Calculated properties

With MS1, we obtain for the (10-10) surface of Rb2LiCrBr6 (space group P-3m1) (12.6 Å film) (remark: doubtful: it includes the strain energy of another functional's geometry) a surface energy per unit area of 0.09 J/m^2.
With DFT-r2SCAN, we obtain for a neutral strontium self-interstitial in Sr3PtPd8 (space group C2/m, No. 12) (36-atom cell, μi = μi(pure element)) (remark: doubtful) a formation energy E_f of 1.89 eV.
With DFT-r2SCAN, we obtain for the (100) face of TiPt3 (space group I4/mmm, No. 139) (slab thickness = 3.9 Å) a work function of 5.07 eV. Experimentally, TiPt3 (Pm-3m) has a work function of 5.02 eV (single crystal, (111) face, ultraviolet photoelectron spectroscopy).
Calculations on the (110) surface of HfZrAg (space group P4/mmm) (9.0 Å film) with vdW-DF-cx yield a computed Eg of 0.00 eV.
With DFT-r2SCAN, we obtain for a neutral francium-site vacancy in FrAsSe3 (space group P21, No. 4) (calculated in a cell of 30 atoms) a mean outward displacement of first-shell atoms from the defect site of 0.000 Å and a displacement d_max of the most displaced host atom of 0.219 Å.
Calculations on Mn substituting for Al in calcite-type AlBO3 (space group R-3c) (1 in 8) with DFT-r2SCAN yield a cell parameter a of 4.485 Å, a unit-cell parameter c of 13.83 Å, a doped-site bond distance d_avg, averaged over the 6 nearest neighbours of 2.012 Å and a per-atom volume change ΔV/V0 of 1.662 %.
Calculations on the (010) face of ordered CdS0.6Se0.4 (space group Cm, No. 8) (slab thickness = 8.4 Å) with DFT-PBEsol yield an electron affinity of 4.34 eV.
With r2SCAN+D3(BJ), we obtain for the (100) face of ScPd5Ag2 (space group I4/mmm, No. 139) (slab thickness = 6.0 Å) a computed Eg of 0.00 eV.
With HSE12s, we obtain for the (10-10) face of Ti3Ni3Ge2Si (space group P-62m, No. 189) (slab thickness = 16.0 Å) a computed Eg of 0.00 eV.
With DFT-HSE06, we obtain for Zn2Ge3O8 (space group C2/m, No. 12) a cell parameter a of 9.841 Å, a b of 5.691 Å, a unit-cell parameter c of 4.920 Å, a density of 5.867 g/cm^3, a ⟨dNN⟩ of 1.885 Å and an angle β between the conventional lattice vectors a and c of 101.7 deg. Measurements on Zn2Ge3O8 (ordered spinel, P4332) find a density of 5.72 g/cm³ (X-ray density).
With DFT-HSE06, we obtain for HfTeH2 (space group R3m, No. 160) a formation enthalpy of -0.61 eV atom⁻¹.
Calculations on the (100) surface of Co3Pt2Ni4 (space group C2/m) (11.4 Å film) with EAM (force field) yield a surface energy per unit area of 2.60 J/m^2.
Calculations on cadmium replacing zinc in ZnIn2SiO6 (space group R-3, No. 148) (on 1 of 4 sublattice sites) with MACE-MPA-0 (machine-learned potential) yield a substitution energy E_sub of 0.97 eV.
With HSEsol, we obtain for the (110) face of ordered LiBr0.5I0.5 (space group I-42d, No. 122) (slab thickness = 8.6 Å) an E_vac − E_VBM of 7.43 eV.
Calculations on Mn3FeB4 (space group Pm, No. 6) with DFT-r2SCAN yield a cell parameter a of 4.091 Å, a b of 2.943 Å, a unit-cell parameter c of 5.494 Å, a density of 6.625 g/cm^3, a ⟨dNN⟩ of 1.973 Å and an angle β between the conventional lattice vectors a and c of 90.03 deg.
Calculations on a two-dimensional (2D) nanosheet of MnTe2S6 (space group C2/m, No. 12) (N = 2 layers) with DFT-r2SCAN yield a total magnetic moment per atom of 0.33 Bohr magnetons per atom.
Calculations on MgYbGa4 (space group P-6m2, No. 187) with HSE12s yield a computed Eg of 0.00 eV.
Calculations on the (010) face of YPt2In (space group P21/m, No. 11) (slab thickness = 8.7 Å) with DFT-r2SCAN yield a work function of 4.11 eV.
With DFT-PBEsol, we obtain for K2AgAuSeS (space group Cm) a compression modulus of 36 GPa.
Calculations on Hf substituting for Ti (site 1 of 2) in Ba4Ti3O10 (space group Fmm2) (1 in 6) with DFT-HSE06 (remark: doubtful) yield a substitution energy E_sub of -1.01 eV.
With DFT-HSE06, we obtain for a neutral Zn-on-Hf antisite in HfPd5Zn (space group P4/mmm) (28-atom cell, from the pure elements) (remark: doubtful: it includes the strain energy of another functional's geometry) a formation energy E_f of 2.68 eV.
Calculations on B4As3P (space group P-43m, No. 215) with MACE-MPA-0 (machine-learned potential) yield a Voigt–Reuss–Hill shear modulus of 83.44 GPa, a Young's modulus (Voigt–Reuss–Hill average) of 215.8 GPa, a maximum zone-centre vibrational frequency of the computational cell of 570.8 cm^-1, a ΔH_mix relative to BP (F-43m) and BAs (F-43m) of 2.260 meV per atom, a VRH Poisson's ratio of 0.293 and an empirically predicted hardness HV of 12.60 GPa.
Calculations on the (11-20) face of ordered SrAuP0.5As0.5 (space group P-6m2, No. 187) (slab thickness = 8.8 Å) with DFT-r2SCAN yield an E_vac − E_VBM of 3.77 eV.
Calculations on zirconium replacing calcium in Ba2CaMg3 (space group P4/mmm, No. 123) (25% Zr-doped) with DFT-r2SCAN yield a cell parameter a of 4.124 Å, a unit-cell parameter c of 13.03 Å, a doped-site bond distance d_avg, averaged over the 8 nearest neighbours of 3.146 Å and a per-atom volume change ΔV/V0 of -3.275 %.